crystal	symmetry	system	functional	remark	ω$_{max}$(Γ) [1/cm]	expt.
C$_{28}$H$_{18}$N$_2$O$_2$	P2$_1$/c, no. 14	at 6 GPa	r2SCAN+D3(BJ)	without LO-TO splitting	3509	C28H18N2O2 (P21/c) at ambient pressure: highest zone-centre phonon 3376 cm⁻¹ (powder, infrared absorption in KBr)
W$_2$CoCuAl$_4$	R-3m, no. 166	-	EAM (force field)	without LO-TO splitting	252	-